Computed values

Formula  Symmetry  System  Functional  Remark  Result  measured
ordered Ga0.5Al0.5BN2  No. 38  ε_biax = -1.6% in the (001) plane  hybrid DFT (HSE06)  -  theoretical minimum vertical band gap 4.623 eV  -
ordered Cs0.5Rb0.5Te  No. 26  ε_biax = +1% in the (001) plane  DD-r2SCANH  -  theoretical VBM–CBM gap 2.42 eV  -
AlAgF6  No. 148  -  hybrid DFT (HSE06)  -  ΔE_f -2.09 eV atom⁻¹  -
NiIr2Ta  No. 123  -  PET-OMat-S (machine-learned potential)  -  elastic tensor component C44 172.7 GPa; Poisson's ratio (Hill) 0.273; longitudinal sound speed in the polycrystalline material 5.041 km/s; isotropic aggregate V_S 2.815 km/s; θ_D from the mean sound velocity 384.2 K  -
LiZnAs  R-3m  -  rVV10  -  theoretical minimum vertical band gap 0.450 eV  LiZnAs (F-43m): band gap = 1.5 eV (direct)
CuCo2Hf  No. 123  -  DFT (r2SCAN)  -  DOS within ~0.2 eV of E_F 0.411 states/eV per atom; average Fermi velocity 3.134 10⁵ m/s; spin polarization P close to the Fermi level -85.97 %; maximum local spin moment 0.705 μB  -
FeB-type HfSi  No. 62  -  MACE-MPA-0 (machine-learned potential)  without LO-TO splitting  highest-frequency Γ mode without LO–TO splitting 358 cm⁻¹  -
NaIBr2  No. 166  -  DFT (LDA)  -  m_e* 0.35 m_e  -
Ga3Tl3SeS2Te3  No. 1  -  DFT (LDA)  doubtful: the gap is so narrow that the bands may be crossed or inverted  theoretical VBM–CBM gap 0.10 eV  -
PbRb2Cl6  No. 225  -  PBEsol+SOC  -  atomic volume 29.5 Å3/atom  volume = 29.63 Å³/atom (diffraction)
AlGa2B2N5  No. 44  -  HISS  -  theoretical minimum vertical band gap 4.962 eV  -
RuTiCN  No. 119  -  PET-MAD-S 1.6 (machine-learned potential)  -  lowest optical-branch frequency at the BZ center (negative for an imaginary mode) -62.66 cm⁻¹  -